Computed values

| Formula | Space group | Case | Functional | Volume per atom [A^3/atom] | observed |
|---|---|---|---|---|---|
| α-copper indium selenide | - | (001) in-plane biaxial strain of -1% | PET-OMat-S+D3(BJ) (machine-learned potential) | 24.2 | unstrained CuInSe2 (I-42d): volume 24.24 Å³/atom (diffraction) |
| Sn2Si3Ge5 | C2 | - | GGA-PBEsol | 23.8 | - |
| WVSe<sub>2</sub>Te<sub>2</sub> | P-6m2 | treated as non-magnetic | LDA+U | 21.1 | - |
| cubic yttrium sesquioxide | - | - | MACE-MPA-0 (machine-learned potential) | 15.3 | volume 14.89 Å³/atom (diffraction) |
| ordered Cs<sub>0.5</sub>K<sub>0.5</sub>F | P4/mmm | - | GGA-PBE | 25.3 | - |
| Bi-IV | Cmce | +0.75% biaxial strain in the (100) plane | PET-OMat-S (machine-learned potential) | 32.5 | unstrained Bi (R-3m): volume 35.38 Å³/atom (diffraction) |
| CrFeB<sub>8</sub> | P2/m | (001) in-plane biaxial strain of +2.4% | MACE-MPA-0 (machine-learned potential) | 7.6 | - |
| AuInO<sub>2</sub> | R-3m | - | MACE-MPA-0 (machine-learned potential) | 15.6 | - |
| SnZnO<sub>2</sub> | P4mm | pressure: 3 GPa | PBE+D3(BJ) | 14.6 | - |
| VTaC2 | P-6 | +2.4% biaxial strain in the (11-20) plane | GGA-PBE | 11.1 | - |
| cubic germanium(II) selenide | - | - | rev-vdW-DF2 | 22.4 | GeSe (Pnma): volume 22.91 Å³/atom (diffraction) |
| Mn<sub>2</sub>Fe<sub>2</sub>CoNi<sub>3</sub> | P4mm | pressure: 20 GPa | GGA-PBEsol | 9.7 | - |